Sm3SbO3 (C2/m): theory against experiment

Volume: expt.: 19.74 Å³/atom (293 K, diffraction) | calculated: r2SCAN+rVV10 19.84 Å³/atom; PET-OMat-S (machine-learned potential) 20.29 Å³/atom; r2SCAN meta-GGA 19.97 Å³/atom; GGA-PBEsol 19.61 Å³/atom